* Ta₂Pd intermetallic (P4/nmm, no. 129): r²SCAN a 3.287 Å, lattice constant c 9.391 Å, ρ 15.33 g/cc, average distance from each atom to its closest neighbor 2.750 Å, shortest Ta nearest-neighbour distance 2.713 Å, maximum first-shell bond length around tantalum 3.296 Å
* tantalum molybdenum gallium carbide (Ta₃MoGa₂C₂) (P3m1, no. 156): r²SCAN a 3.110 Å, lattice constant c 13.33 Å, ρ 11.93 g/cc, average distance from each atom to its closest neighbor 2.309 Å
* Au₂ZnSiTe₄ (I-42m, no. 121): r²SCAN a 6.131 Å, lattice constant c 12.51 Å, ρ 7.046 g/cc, average distance from each atom to its closest neighbor 2.622 Å
* TiNbSi2As2 (P4mm): r²SCAN a 3.483 Å, lattice constant c 7.881 Å, ρ 6.025 g/cc, average distance from each atom to its closest neighbor 2.598 Å
* potassium barium bismuth oxide (KBa₂BiO₅) (Immm, no. 71), -3% biaxial strain in the (010) plane: r²SCAN a 4.152 Å, unit-cell parameter b 6.648 Å, lattice constant c 11.85 Å, ρ 6.118 g/cc, average distance from each atom to its closest neighbor 2.311 Å, shortest K nearest-neighbour distance 3.188 Å
* magnesium scandium hafnium nitride (MgSc₂HfN₄) (P2/m, no. 10), +2% uniaxial strain along [100]: r²SCAN a 5.572 Å, unit-cell parameter b 3.170 Å, lattice constant c 5.479 Å, ρ 6.354 g/cc, average distance from each atom to its closest neighbor 2.234 Å, shortest Sc nearest-neighbour distance 2.225 Å
* HfMn3CuZn (R3m): r²SCAN a 4.649 Å, lattice constant c 12.44 Å, ρ 10.11 g/cc, average distance from each atom to its closest neighbor 2.470 Å
* cesium gold fluoride (CsAuF₆) (R-3, no. 148): r²SCAN (remark: doubtful: two programs disagree under PBEsol) a 7.867 Å; vs expt.: a = 7.81 Å (powder XRD)
* copper tin chloride (Cu₂SnCl₆) (R-3, no. 148): HSE06+D3 a 6.405 Å, lattice constant c 18.34 Å, ρ 3.507 g/cc, average distance from each atom to its closest neighbor 2.279 Å
* indium bismuth telluride (In₃BiTe₂) (C2/m, no. 12): PBEsol a 7.519 Å, unit-cell parameter b 4.343 Å, lattice constant c 10.79 Å, ρ 7.621 g/cc, average distance from each atom to its closest neighbor 3.083 Å, average nearest-neighbor distance around Bi (CN = 6) 3.081 Å
* rhombohedral perovskite KNbO₃: r²SCAN a 5.680 Å, lattice constant c 6.984 Å, ρ 4.595 g/cc, average distance from each atom to its closest neighbor 2.067 Å, shortest K nearest-neighbour distance 2.763 Å, maximum first-shell bond length around potassium 2.934 Å; vs expt.: KNbO3 (perovskite type): density 4.62 g/cm³ (X-ray cell volume)
* In₂GeTe (I-42d, no. 122), -1.6% biaxial strain in the (001) plane: r²SCAN a 6.292 Å, lattice constant c 13.03 Å, ρ 5.535 g/cc, average distance from each atom to its closest neighbor 2.687 Å, shortest In nearest-neighbour distance 2.607 Å, maximum first-shell bond length around indium 2.927 Å
* Ag₂HgGeS₄ (I-42m, no. 121), -1% biaxial strain in the (001) plane: HSE06 a 5.569 Å, lattice constant c 11.96 Å, ρ 5.526 g/cc, average distance from each atom to its closest neighbor 2.356 Å, shortest Ge nearest-neighbour distance 2.231 Å, maximum first-shell bond length around germanium 2.231 Å; vs expt.: unstrained Ag2HgGeS4 (orthorhombic): density 5.629 g/cm³ (calculated from X-ray cell)
* LaAgIn₅ intermetallic (P4/mmm, no. 123): r²SCAN a 4.873 Å, lattice constant c 7.621 Å, ρ 7.533 g/cc, average distance from each atom to its closest neighbor 3.011 Å, average nearest-neighbor distance around In (CN = 11) 3.286 Å
* RbKNaTiOF5 (Imm2): HSE06 a 5.970 Å, unit-cell parameter b 5.978 Å, lattice constant c 8.503 Å, ρ 3.353 g/cc, average distance from each atom to its closest neighbor 2.138 Å
* HfZrO4 (Cmmm), +1% biaxial strain in the (100) plane: r²SCAN a 6.814 Å, unit-cell parameter b 6.927 Å, lattice constant c 3.265 Å, ρ 7.192 g/cc, average distance from each atom to its closest neighbor 2.090 Å, shortest Hf nearest-neighbour distance 2.074 Å